Boltzmann equation in r2SCAN gives C2HfMo [P63/mmc] (temperature: 300, grain: 20) (remark: without scattering by electrons; metallic, and in good metals electrons carry most of the heat; the lattice part leaves out scattering by electrons, so may be too high) a r2SCAN BTE lattice thermal conductivity at room temperature, averaged over x, y and z of 66.88 W m-1 K-1, a minimum over directions of the lattice thermal conductivity κl at room temperature from r2SCAN Boltzmann transport of 34.57 W m-1 K-1, an anisotropy factor κ_lat(max)/κ_lat(min) at room temperature from the BTE with the r2SCAN meta-GGA of 2.40 and an average lattice thermal conductivity at room temperature for a grain size of 20 nm (r2SCAN) of 10.54 W m-1 K-1.

DFT-HSE06 predicts that Bi3ScS6 [R-3] has a calculated energy gap of 2.33 eV.

r2SCAN+U predicts that rhombohedral CuFeO2 (gap: HSE06, wavelength: 589, thickness: 100) has a calculated EP at the smallest direct gap of 0.30 eV.

DFT-r2SCAN predicts that GaSiTa4 [I422] has a G of 132 GPa and a Young's modulus of elasticity of 329 GPa.

r2SCAN+rVV10 predicts that Bi-I has a magnetic moment of 0.00 μB per atom.

Meep, on r2SCAN+U with the gap of HSE06 gives Cu3Fe4NdO12 [Im-3] a wire-grid polarizer extinction ratio at 248 nm of 59.6 dB and a pass-axis transmittance of the wire grid at 248 nm of 41 %.

DFT-r2SCAN gives the (11-1) face of Ce5O12Ti2 [C2/m] a surface energy of 0.92 J m-2.

DFT (LDA) gives Cu7Zn9 [Pm-3m] an atomic volume of 12.0 Å³/atom.

HSE06 with spin-orbit coupling, on the junction's k-mesh predicts that Sr2SbH [P4/nmm] has a calculated energy gap Eg of the crystal forming the junction (spin-orbit interaction included) of 1.32 eV.

DFT-r2SCAN predicts that NaCl-type BaPo has a phononic thermal conductivity κph parallel to the crystallographic a axis at room temperature from the BTE at the r2SCAN level of 5.59 W m-1 K-1, a κph(300 K) parallel to b from the Peierls–Boltzmann equation at the r²SCAN level of 5.59 W m-1 K-1, a lattice thermal conductivity along the c axis at room temperature (BTE, r2SCAN) of 5.59 W m-1 K-1, a phonon mean free path at 50% cumulative lattice thermal conductivity at room temperature (BTE, r2SCAN) of 31.0 nm, an average lattice thermal conductivity κL at room temperature without isotope scattering (Boltzmann transport equation, r2SCAN) of 5.60 W m-1 K-1 and a four-phonon scattering fraction for heat-carrying modes at room temperature from the Boltzmann transport equation with r2SCAN of 19.0 %.

In experiments on CuSbS2 (Pnma), the volume is 20.69 Å³/atom (diffraction). r2SCAN+rVV10 gives chalcostibite CuSbS2 [Pnma] an atomic volume of 20.5 Å³/atom.

DFT-r2SCAN gives the (001) face of Ga2ScZr2 [P4/mbm] a surface energy of 1.89 J m-2.

DFT-r2SCAN predicts that Hf2IrMn3 [P63/mmc] (remark: the magnetic order is undecided) has a magnetic moment of 0.00 μB per atom.

Meep, on r2SCAN gives Au9SrZn3 [C2/m] a wire-grid polarizer extinction ratio at 365 nm of 17.1 dB and a pass-axis transmittance of the wire grid at 365 nm of 61 %.

DFT-r2SCAN predicts that AsCdIn3Te4 [P1] has an ε_elec from r2SCAN of 9.09.

Experiment gives MnSb2 (Pnnm) an ordered moment of 2.7 μB (for Mn, 4 K, powder neutron diffraction). DFT-r2SCAN gives MnSb2 [I4/mcm] a site magnetic moment (max.) of 3.89 μB, a net magnetization of 0.00 T, a magnitude of the spin polarisation P at the Fermi energy of 0.00 % and a magnetic energy difference ΔE = E_other − EFM (lowest-energy other order) of -63 meV per magnetic atom.